Simulation summary

| Crystal | Space group | Case | Functional | Remark | Result | experimental value |
|---|---|---|---|---|---|---|
| Bi2GeTe4 | R-3m | - | vdW-DF-cx | - | mass per unit volume 7.50 g/cm3; energy relative to the most stable decomposition products 4 meV atom⁻¹ | density = 7.54 g/cm³ (hexagonal) |
| Li2GeTe3 | Cmc21 | - | r2SCAN+rVV10 | - | atomic volume 30.1 A^3/atom | - |
| NaYGeO4 | Pnma, no. 62 | - | r²SCAN | - | formation energy -2.69 eV atom⁻¹ | - |
| Nb2Co3Si | P63/mmc | - | r2SCAN, from the Fermi surface | - | ⟨ωp⟩ 2.41 eV | - |
| Ba3Ta2O8 | I4_1/a, no. 88 | temperature: 300 | PBEsol | - | c-axis lattice thermal conductivity at 300 K (BTE, PBEsol) 1.36 W m-1 K-1 | - |
| B3 CaTe(331) surface | - | - | r²SCAN | may be polar | surface energy σ 0.53 J/m2 | - |
| ZnMo2O7(101) surface | P2_1, no. 4 | - | r²SCAN | - | surface energy σ 0.27 J/m2 | - |
| Co5SiB2 | I4/mcm, no. 140 | - | r²SCAN | the magnetic order is undecided | net magnetization 0.69 μ_B/atom | - |
| ScNiCu(021) surface | Cmcm, no. 63 | non-spin-polarized | r²SCAN | - | work function φ 3.35 eV | - |
| ScZr4N5 | C2/m, no. 12 | spin-orbit: if heavy | r²SCAN | - | r2SCAN square-wire resistivity ρ (w = 8 nm, T = 300 K, any SOC correction included) 23.0 μΩ cm | - |
| Ca4CdSe5 | R3m | temperature: 300, grain: 20, mass of: Cd, mass: 200.6 | Boltzmann equation in the hybrid HSE06, with Cd's mass set to 200.6 | - | direction-averaged lattice thermal conductivity κ_lat at 300 K from the HSE06 phonon BTE with one element's atomic mass altered 2.98 W m-1 K-1; largest principal value of the HSE06 BTE lattice thermal conductivity tensor at 300 K after mass substitution on one element 3.80 W m-1 K-1; lattice thermal conductivity along the least conductive direction at 300 K (BTE, HSE06, atomic mass of one element changed) 1.35 W m-1 K-1; phonon thermal conductivity anisotropy (highest/lowest direction) at 300 K from the Boltzmann equation in HSE06, with mass substitution on one element 2.81; mean lattice thermal conductivity κl at 300 K from HSE06 Boltzmann transport, with all elements monoisotopic and one assigned a different mass 3.04 W m-1 K-1; mean relative phonon linewidth at 300 K (BTE, HSE06, one element's mass changed) 1.96 % | - |
| Cr3Te4(20-1) surface | C2/m, no. 12 | - | r²SCAN | - | work function φ 4.75 eV | Cr3Te4 (C2/m): work function = 5.49 eV (film, 7 nm, synchrotron photoemission) |
| brownmillerite Ca2Al2O5 | - | - | r²SCAN | - | largest principal value of the lattice thermal conductivity tensor at 300 K calculated with the r²SCAN functional 6.22 W m-1 K-1 | - |
| AgGeON | Pmc2_1, no. 26 | - | HSE06 | - | atomic volume 15.1 A^3/atom | - |
| ZrAl8C7 | R-3m | - | r²SCAN | - | atomic volume 11.7 A^3/atom | - |
| KZrF5 | P-1 | - | PBE0 | - | high-frequency relative permittivity 2.24; minimum optical phonon frequency at q = 0 43 cm^-1; maximum zone-center phonon frequency with LO-TO splitting 635 cm^-1 | - |
| Ca2YbO3 | P-3m1, no. 164 | - | HSE06 | - | calculated Eg 1.17 eV | - |
| AgCdInSe3 | Cm, no. 8 | - | r²SCAN | - | net magnetization 0.00 μ_B/atom | - |
| CaC2-type BaO2 | - | - | r2SCAN+rVV10 | - | modulus of rigidity (G) 42 GPa; modulus of elasticity 107 GPa | - |
| HgZn2S3 | Cc, no. 9 | - | HSE06 | - | calculated Eg 2.16 eV | - |
| In3Te2Se2(10-1) surface | C2/m, no. 12 | - | r2SCAN+rVV10 | - | work function φ 4.69 eV | - |
| cubic BAs | F-43m, no. 216 | - | B3LYP | - | calculated Eg 2.49 eV | band gap = 1.82 eV (zincblende) |
| BeAu2SiTe4 | I-4, no. 82 | - | HSE06 | - | calculated Eg 1.02 eV | - |
| AsTe2 | C2, no. 5 | - | rev-vdW-DF2 | - | atomic volume 29.9 A^3/atom | - |